Calculations on Cu₂AuPS₄ (space group I4̄2m, No. 121) with r²SCAN yield a ρ of 5.49 g/cm^3.
Calculations on Zn₂Al₃CrO₈ (space group R3̄m, No. 166) with r2SCAN+U yield a magnetic moment per atom of 0.00 μB per atom.
With r²SCAN, we obtain for Ti₅ZnSb₃ (space group P6₃/mcm, No. 193) an imaginary part of the interband dielectric function at 3 eV of 11 and an imaginary part of the interband dielectric function at 5 eV of 12.
With r²SCAN, we obtain for La₂Ni₂Zn₁₅ (space group R3̄m, No. 166) an intensity reflection coefficient at 450 nm of 60 %, an intensity reflection coefficient at 550 nm of 64 %, an intensity reflection coefficient at 633 nm of 63 % and an intensity reflection coefficient at 650 nm of 63 %.
Experiment gives PdAu3 (alloy, Fm-3m) a formation enthalpy of -0.082 eV/atom (298 K, direct reaction calorimetry). Calculations on PdAu₃ (space group Pmmn, No. 59) with r²SCAN yield a formation energy from the elements of -0.08 eV per atom.
Calculations on C₁₂H₁₂F₅NO₄Ti (space group P1̄, No. 2) with r2SCAN+rVV10 yield a nitrogen electric field gradient (Vzz) of -7.90 ×10²¹ V/m², a nitrogen electric field gradient (EFG) asymmetry parameter of 0.00, a N quadrupolar coupling constant CQ (absolute value) of 3.90 MHz, a max. NQR freq. (N) of 2.93 MHz, a titanium electric field gradient (Vzz) of -4.84 ×10²¹ V/m² and a titanium electric field gradient (EFG) asymmetry parameter of 0.64.
Calculations on TlWOCl4 (space group C2/m) with r2SCAN+U+rVV10 yield a ⟨q_Bader⟩(Tl) of 0.76 e, a ⟨q_Bader⟩(W) of 2.60 e, a ⟨q_Bader⟩(O) of -1.12 e and a ⟨q_Bader⟩(Cl) of -0.56 e.
With r²SCAN, we obtain for RuB2-type osmium diboride an unscreened Drude plasma energy of 4.66 eV, a lowest principal unscreened plasma frequency of 4.30 eV, an opaque-surface solar absorptance α_sol of 49 %, a luminous transmittance of a 10 nm thick film of 18 %, a hyperbolic window width of 0.00 eV and a ⟨ε2^inter⟩ (800–2500 nm) of 13.
Calculations on Sc₄Cu₂AuZn (space group R3̄m, No. 166) with r²SCAN yield an imaginary part of the interband dielectric function at 3 eV of 8.8 and an imaginary part of the interband dielectric function at 5 eV of 8.8.
Calculations on La₅YAg₄ (space group P4/mmm, No. 123) with r²SCAN yield a resistivity × MFP, worst axis of 78.9 ×10⁻¹⁶ Ω m².
Calculations on Pd₃Pt₄Cu (space group C2/m, No. 12) with r²SCAN yield a copper electric field gradient (Vzz) of -0.70 ×10²¹ V/m², a copper electric field gradient (EFG) asymmetry parameter of 0.88, a Cu quadrupolar coupling constant CQ (absolute value) of 3.70 MHz and a max. NQR freq. (Cu) of 2.08 MHz.
With r2SCAN+U+rVV10 shifted to the HSE06 gap, we obtain for RbVBr₃ (space group P3̄c1, No. 165) a photon energy hν at the 1 per micron onset of direct absorption of 4.23 eV, a calculated onset energy in excess of the band gap Eg of 0.13 eV, a photon energy hν at the 10 per micron onset of direct absorption of 5.16 eV, an α at 589 nm (direct transitions only) of 0.00 per μm and an ideal solar cell efficiency for a 0.5 μm thick absorber with direct absorption only of 0.0 %.
Calculations on Sr₂Cu₄Ge₃Sb (space group P4̄m2, No. 115) with r²SCAN yield a real part of the dielectric constant at a wavelength of 633 nm of -5.9 and an imaginary part of the dielectric function at 633 nm of 8.7.
Calculations on aluminium monotelluride (space group C2/m, No. 12) with r2SCAN+rVV10 yield a formation energy relative to the convex hull of 3 meV per atom, a cohesive energy of the solid of 3.56 eV per atom, a ρ of 4.08 g/cm^3 and a formation energy with SOC of -0.430 eV per atom.
With r²SCAN, we obtain for Y₂Sc₂Sn₂C (space group I4/mmm, No. 139) an elastic stiffness constant C11 of 180 GPa, an elastic stiffness constant C12 of 43.2 GPa, an elastic stiffness constant C13 of 29.2 GPa, an elastic stiffness constant C33 of 163 GPa, an elastic stiffness constant C44 of 38.1 GPa and an elastic stiffness constant C66 of 77.8 GPa.
Calculations on BaSrNi₂P₂ (space group P3̄m1, No. 164) with r²SCAN yield a volume of 20.9 Å³ per atom.
Calculations on Ni2PdCu3 (space group R-3m) with r²SCAN yield a formation energy from the elements of 0.01 eV per atom.
With r2SCAN+U, we obtain for Ge2MoO6 (space group C2/c) a ⟨q_Bader⟩(Ge) of 2.56 e, a ⟨q_Bader⟩(Mo) of 2.43 e and a ⟨q_Bader⟩(O) of -1.26 e.
With r²SCAN, we obtain for Li2ReO3 (space group R-3c) a magnetic moment per atom of 0.00 μB per atom.
With r2SCAN+rVV10, we obtain for ZnInCl₃ (space group Cc, No. 9) a VB1–VB2 splitting of 0.00 eV.
Calculations on Rb3I2Br (space group P-3m1) with r2SCAN+rVV10 yield a calculated band gap of 4.35 eV.
Calculations on KCoFe2Br8 (space group P1) with r2SCAN+U+rVV10 yield an average volume of potassium atoms by Bader partitioning of 22.9 Å³, an average volume of cobalt atoms by Bader partitioning of 11.7 Å³, an average volume of iron atoms by Bader partitioning of 13.6 Å³ and an average volume of bromine atoms by Bader partitioning of 36.6 Å³.
With r²SCAN, we obtain for LiBaUN₃ (space group P2₁/m, No. 11) a me* of 6.50 mₑ.
With r²SCAN, we obtain for Ti2Co2In (space group Immm) a N(EF) of 0.64 per eV per atom.